First-principles data

SevenNet-0+D3(BJ) (machine-learned potential) gives ordered SnS₀.₆Se₁.₄ in P3m1, no. 156 an energy of formation of -0.45 eV per atom.
DFT (PBE) gives LiInF₂ in P4/mmm, no. 123 an energy of formation of -1.94 eV per atom.
Experiment gives MoN (phase not stated) a formation enthalpy of -70 kJ/mol. optB88-vdW gives molybdenum mononitride in P6₃/mmc, no. 194 (remark: doubtful: it includes the strain energy of another functional's geometry) an energy of formation of -0.79 eV per atom.
MACE-MPA-0 (machine-learned potential) predicts that gold dioxide in I4₁/amd, no. 141 (remark: doubtful: it includes the strain energy of another functional's geometry) has an energy of formation of 0.15 eV per atom.
PBE+SOC predicts that ordered In₀.₅Ga₀.₅Se₀.₅Te₀.₅ in Cm, no. 8 (remark: doubtful: it includes the strain energy of another functional's geometry) has an energy of formation of -0.31 eV per atom.
WC predicts that CaMg2Sb2 in P-3m1 has an energy of formation of -0.75 eV per atom.
DFT (PBEsol) gives Fe3TeO6 in R3 an energy of formation of -1.09 eV per atom.
DFT-LDA predicts that Zn₄SiIBr₃ in P4̄3m, no. 215 has an energy of formation of -0.14 eV per atom.
MS2 predicts that ordered SnS₀.₂₅Se₀.₅Te₀.₂₅ in Pm, no. 6 (remark: doubtful: it includes the strain energy of another functional's geometry) has an energy of formation of -0.37 eV per atom.
As measured, AlP (F-43m) has a formation enthalpy of -166.5 kJ/mol, or -0.8628 eV/atom (single crystal, 298 K). DFT (r2SCAN) gives aluminum monophosphide in R3̄m, no. 166 (remark: doubtful: it includes the strain energy of another functional's geometry) an energy of formation of -0.43 eV per atom.
DFT (PBEsol) gives ordered PdGe₀.₅Si₀.₅ in C222, no. 21 an energy of formation of -0.31 eV per atom.
DFT-LDA gives ordered NbTi₃Si₃.₅Ge₀.₅ in Pmmm, no. 47 (remark: doubtful: it includes the strain energy of another functional's geometry) an energy of formation of -0.54 eV per atom.
PET-MAD-S 1.6 (machine-learned potential) gives TiPt₃Si₄ in Pm, no. 6 an energy of formation of -0.61 eV per atom.
PBE+D3(BJ) gives ordered AlTe₀.₅Se₀.₅ in R3m, no. 160 an energy of formation of -0.44 eV per atom.
DFT (PBE) predicts that LiCaAlAs₂ in Pmmm, no. 47 has an energy of formation of -0.27 eV per atom.
rev-vdW-DF2 predicts that GaSb₂BN₄ in Pmm2, no. 25 has an energy of formation of 0.42 eV per atom.
PET-OMAD-S (machine-learned potential) predicts that Ta2Mo in P-3m1 has an energy of formation of -0.10 eV per atom.
PET-OMAD-S (machine-learned potential) predicts that Ca₂CdSb in Amm2, no. 38 has an energy of formation of -0.71 eV per atom.
DFT (PBEsol) gives GaAlNSb in Pmm2 an energy of formation of -0.19 eV per atom.
DFT-LDA gives Ba2GaFeO4F2 in I4/mmm an energy of formation of -2.68 eV per atom.
PBEsol+D3 predicts that ordered CuGa₀.₅Al₀.₅Se₂ in I4̄, no. 82 has an energy of formation of -0.48 eV per atom.
PET-MAD-S 1.6 (machine-learned potential) predicts that Li₃WF₆ in Fm3̄m, no. 225 has an energy of formation of -2.40 eV per atom.
DFT (r2SCAN) predicts that TaMoCSi in R3m has an energy of formation of -0.21 eV per atom.
PET-OMAD-S (machine-learned potential) predicts that Tl₈WSSe₆ in P3m1, no. 156 (remark: doubtful: it includes the strain energy of another functional's geometry) has an energy of formation of 0.11 eV per atom.
PET-OMAD-S+D3(BJ) (machine-learned potential) gives YSc2N3 in P-3m1 an energy of formation of -2.12 eV per atom.
PBE+D3(BJ) gives SbVSe2Te2 in P2/m an energy of formation of -0.28 eV per atom.
DFT (r2SCAN) gives In₅GaBi₆ in P4̄m2, no. 115 (remark: doubtful: it includes the strain energy of another functional's geometry) an energy of formation of 0.02 eV per atom.
DFT (PBEsol) gives Fe₂PtNi₂ in I4mm, no. 107 (remark: doubtful) an energy of formation of -0.07 eV per atom.
In the lab, ZrTe2 (P-3m1) shows a formation enthalpy of -294.1 kJ/mol (powder, 298.15 K, fluorine combustion calorimetry). PBE+D3(BJ) gives zirconium(IV) telluride in P3̄m1, no. 164 an energy of formation of -0.89 eV per atom.
PET-OMat-S (machine-learned potential) predicts that Ge₂InGaTe₅ in P3m1, no. 156 (remark: doubtful: it includes the strain energy of another functional's geometry) has an energy of formation of -0.15 eV per atom.
LAK predicts that IrPt₃Si₄ in Pm, no. 6 (remark: doubtful: it includes the strain energy of another functional's geometry) has an energy of formation of -0.65 eV per atom.
DFT (PBEsol) gives ordered Cd₀.₈Hg₀.₂S in P3m1, no. 156 (P3m1 order with 10% unlike pairs) an energy of formation of -0.53 eV per atom.